First-principles data

Formula & Space group & System & Functional & Remark & net magnetic moment μ [μ_B/atom] & lab value \\
\hline
orthorhombic MnCoSi & Pnma & (100) face, 11.4-Å-thick slab & DFT (LDA) & - & 1.23 & - \\
α-elemental iron & - & (110) face, 9.9-Å-thick slab & DFT-PBE & - & 2.30 & - \\
LiFeAs (lithium iron arsenide) & P4/nmm & - & DFT-r2SCAN & - & 0.72 & - \\
FeNi2Zn & Pmmm & (110) face, 8.1-Å-thick slab & DFT-PBEsol & - & 0.89 & - \\
DyNiSb & F-43m & - & LDA+U & - & 1.66 & - \\
Fe3C (triiron carbide) & - & slab cut parallel to the (100) plane, about 8 Å thick, with ruthenium in place of the outermost iron & DFT-r2SCAN & - & 1.59 & - \\
PdNi & R-3m & (10-11) surface, 9.3 Å film & DFT-PBE & - & 0.52 & - \\
TiBrCl & P4/nmm & - & DFT (LDA) & - & 0.67 & - \\
TiTaRuCo & P4mm & - & DFT (LDA) & - & 0.00 & - \\
Y3Ti5CdSi6 & P31m & - & DFT-PBEsol & - & 0.26 & - \\
B20 manganese silicide & - & (001) face, 4.5-Å-thick slab & BLYP & - & 1.06 & - \\
Ni2AuAg & C2/m & - & DFT-r2SCAN & - & 0.31 & - \\
inverse Heusler Mn2CoSi & F-43m & - & DFT-PBE & - & 0.75 & - \\
CrPtTe2 & P-3m1 & (10-10) face, 10.9-Å-thick slab & DFT-PBE & doubtful: the cells may differ in a second way, such as a distortion that only some of them made, so their differences needn't come from the stated change & 0.90 & - \\
MnBi2Te4 & R-3m & - & PBE+D3(BJ) & - & 0.71 & - \\
TiCoCu2 & Pmmm & (110) face, 4.3-Å-thick slab & revPBE & doubtful & 0.02 & - \\
Ni3Fe & - & (111) film, about 8 Å thick, with Co for the outermost Ni & DFT-PBEsol & - & 1.54 & - \\
Heusler MnNi2Ge & Fm-3m & (110) face, 8.2-Å-thick slab & DFT-PBEsol & - & 1.08 & - \\
RuCoSi2 & P21 & (001) face, 13.7-Å-thick slab & DFT-r2SCAN & - & 0.16 & - \\
hexagonal gadolinium(III) oxide & P-3m1 & (0001) face, 11.7-Å-thick slab & DFT-PBEsol & - & 2.80 & - \\
BaCr2As2 & I4/mmm & (101) surface, 7.8 Å film & DFT-PBE & not the ground state & 1.20 & - \\
VSb2 (vanadium diantimonide) & I4/mcm & (101) face, 6.3-Å-thick slab & DFT-r2SCAN & doubtful & 0.30 & - \\
FeCoNi & Imm2 & (010) face, 8.7-Å-thick slab & DFT (LDA) & - & 1.52 & - \\
SmCd & Pm-3m & - & WC & - & 3.01 & saturation moment per atom 0.025 μB (polycrystal, 77 K, magnetization) \\
NiPt & - & slab cut parallel to the (100) plane, approximately 9 Å thick, {111} in cubic notation, with ruthenium replacing the outermost platinum & DFT (LDA) & - & 0.46 & - \\
MnCoPdNi & Pmm2 & (110) face, 4.2-Å-thick slab & DFT-r2SCAN & - & 1.81 & - \\
Fe2O3 (iron sesquioxide) & R-3c & - & DFT-PBE & - & 0.40 & Fe2O3 (maghemite (γ)): saturation moment per atom 0.472 μB (0 K) \\
Heusler MnCo2Si & - & (110) face, 5.9-Å-thick slab & DFT-PBE & - & 1.07 & - \\
ordered Mn3Al0.5Ga0.5C & Fm-3m & - & DFT-PBE & - & 0.78 & - \\
CoFe & Cmme & (010) face, 8.1-Å-thick slab & revPBE & - & 2.25 & - \\
beta-cobalt metal & - & (110) face, 3.7-Å-thick slab & DFT-PBE & - & 1.80 & - \\
MgMnMo2N4 & P-3m1 & (11-20) face, 7.1-Å-thick slab & DFT-r2SCAN & - & 0.34 & - \\